Computed values

## fcc Pd
SCAN results
volume: 14.9 Å³ per atom
expt.: volume 14.75 Å³/atom (diffraction)